{"formula": "Ba2 Hf3 O12 Sr2 Zr1", "sg": "P-1, triclinic", "xc": "MACE-MPA-0+D3(BJ) (machine-learned potential)", "bulk elastic modulus [GPa]": 158}
{"formula": "Ag1 Br2 Cu1", "sg": "P-4m2, tetragonal", "xc": "PBEsol", "bulk elastic modulus [GPa]": 44}
{"formula": "Al1 In1 K2 Te4", "sg": "I-42m, tetragonal", "xc": "PET-OMAD-S (machine-learned potential)", "bulk elastic modulus [GPa]": 19}
{"formula": "Cd6 S5 Se1", "sg": "Cm, monoclinic", "xc": "MACE-MPA-0 (machine-learned potential)", "bulk elastic modulus [GPa]": 49}
{"formula": "Ge1 O4 Zr1", "sg": "P4/nbm, tetragonal", "xc": "SevenNet-0 (machine-learned potential)", "bulk elastic modulus [GPa]": 223, "measured": "Ge1 O4 Zr1 (I41/a): bulk modulus 238 GPa (high-pressure angle-dispersive powder X-ray diffraction)"}
{"formula": "Al3 In1 P4", "sg": "P-43m, cubic", "xc": "PBEsol", "bulk elastic modulus [GPa]": 82}
{"formula": "Au2 Cu1 Sn3", "sg": "P-31m, trigonal", "xc": "PET-OMat-S (machine-learned potential)", "bulk elastic modulus [GPa]": 73}
{"formula": "Al1 N5 Sc2 Y2", "sg": "Cm, monoclinic", "xc": "MACE-MPA-0 (machine-learned potential)", "bulk elastic modulus [GPa]": 159}
{"formula": "Al5 As12 Ga4 In3", "sg": "P1, triclinic", "xc": "PET-OMat-S (machine-learned potential)", "bulk elastic modulus [GPa]": 59}
{"formula": "SnGeSi10", "sg": "Cm", "xc": "PBEsol", "bulk elastic modulus [GPa]": 85}
{"formula": "Ge3 N8 Si2 Sn1", "sg": "Pm, monoclinic", "xc": "PET-MAD-S 1.6 (machine-learned potential)", "bulk elastic modulus [GPa]": 183}
{"formula": "perovskite magnesium metagermanate", "xc": "rigid-ion Morse (force field)", "bulk elastic modulus [GPa]": 219, "measured": "bulk modulus 229 GPa (perovskite)"}
{"formula": "Mg1 Sc4 Se8 Zn1", "sg": "F-43m, cubic", "xc": "PET-OMat-S (machine-learned potential)", "bulk elastic modulus [GPa]": 58}
{"formula": "chalcopyrite zinc germanium arsenide", "xc": "PBEsol", "bulk elastic modulus [GPa]": 68}
{"formula": "CuAgI2", "sg": "P-4m2", "xc": "WC", "bulk elastic modulus [GPa]": 44}
{"formula": "Cl4 Cs3 K1", "sg": "Pm-3m, cubic", "xc": "PBE", "bulk elastic modulus [GPa]": 13}
{"formula": "Pt2AgCu4Al3", "sg": "Cm", "xc": "MACE-MPA-0 (machine-learned potential)", "bulk elastic modulus [GPa]": 115}
{"formula": "Ca1 Mg4 O5", "sg": "R-3m, rhombohedral", "xc": "PBEsol", "bulk elastic modulus [GPa]": 148}
{"formula": "B3 magnesium oxide", "xc": "r2SCAN", "bulk elastic modulus [GPa]": 126, "measured": "MgO (periclase, Fm-3m): bulk modulus 160 GPa (single crystal, 298 K, adiabatic)"}
{"formula": "coloradoite (mercury telluride)", "xc": "PET-OMat-S (machine-learned potential)", "bulk elastic modulus [GPa]": 36, "measured": "bulk modulus 42.3 GPa (zincblende)"}
{"formula": "In1 O3 V1", "sg": "R32, rhombohedral", "xc": "PBE", "bulk elastic modulus [GPa]": 177}
{"formula": "TaNbN2", "sg": "Pc", "xc": "PET-OMAD-S (machine-learned potential)", "bulk elastic modulus [GPa]": 306}
{"formula": "S2 Se4 Sn3", "sg": "P3m1, trigonal", "xc": "SevenNet-l3i5+D3(BJ) (machine-learned potential)", "bulk elastic modulus [GPa]": 30}
{"formula": "rock salt hafnium carbide", "xc": "CHGNet 0.3.0 (machine-learned potential)", "bulk elastic modulus [GPa]": 238, "measured": "bulk modulus 242 GPa (room-temperature experiment of Brown et al. 1966)"}
{"formula": "Cu1 Fe2 O6 Sr3", "sg": "Pmmm, orthorhombic", "xc": "CHGNet 0.3.0 (machine-learned potential)", "bulk elastic modulus [GPa]": 94}
{"formula": "Co1 Rh1", "sg": "C2/m, monoclinic", "xc": "MACE-MPA-0 (machine-learned potential)", "bulk elastic modulus [GPa]": 222}
{"formula": "Co1 Fe5 Ni2", "sg": "Cmm2, orthorhombic", "xc": "MACE-MPA-0 (machine-learned potential)", "bulk elastic modulus [GPa]": 196}
{"formula": "Al1 N6 Sc4 Y1", "sg": "Cm, monoclinic", "xc": "PBE", "bulk elastic modulus [GPa]": 180}
{"formula": "Pb2 S3 Se3 Sn4", "sg": "Pm, monoclinic", "xc": "PET-OMat-S (machine-learned potential)", "bulk elastic modulus [GPa]": 36}
{"formula": "BaGaO2F", "sg": "P4/mmm", "xc": "r²SCAN+rVV10", "bulk elastic modulus [GPa]": 147}
{"formula": "Cd1 S4 Zn3", "sg": "P-43m, cubic", "xc": "PET-OMat-S (machine-learned potential)", "bulk elastic modulus [GPa]": 64}
{"formula": "ZnSnO3 (zinc metastannate)", "sg": "C2/m, monoclinic", "xc": "PBE", "bulk elastic modulus [GPa]": 114}